Computed values

- CdCl2 (space group R-3m): optB88-vdW (remark: without LO-TO splitting) ω_max(Γ) 223 cm⁻¹
- Cs2AgBiBr6 (cesium silver bismuth bromide) (space group Fm-3m): B3LYP (remark: without LO-TO splitting) ω_max(Γ) 162 cm⁻¹ [experiment: highest zone-centre phonon 177 cm⁻¹ (by Raman spectroscopy, on a single crystal)]
- perovskite TiYO3: r2SCAN+rVV10 (remark: without LO-TO splitting) ω_max(Γ) 616 cm⁻¹ [experiment: highest zone-centre phonon 650 cm⁻¹ (single crystal, 80 K, polarized Raman scattering)]
- rutile MgF2 (space group P42/mnm): HSE06+D3 (remark: without LO-TO splitting) ω_max(Γ) 528 cm⁻¹ [experiment: highest zone-centre phonon 515 cm⁻¹ (polarized Raman scattering at room temperature)]
- zinc-blende gallium nitride: r2SCAN-L (remark: without LO-TO splitting) ω_max(Γ) 532 cm⁻¹ [experiment: highest zone-centre phonon 552 cm⁻¹]
- rock-salt lead selenide: vdW-DF2 (remark: negative for an imaginary frequency, so the structure is unstable in this method; without LO-TO splitting) ω_max(Γ) -23 cm⁻¹ [experiment: zone-centre TO phonon 44 cm⁻¹ (300 K)]
- Nb2CAs MAX phase: PET-OMAD, harmonic, on a structure that the potential relaxed and DFT didn't (remark: without LO-TO splitting) ω_max(Γ) 603 cm⁻¹
- 1T-vanadium diselenide: vdW-DF3-opt2 (remark: without LO-TO splitting) ω_max(Γ) 339 cm⁻¹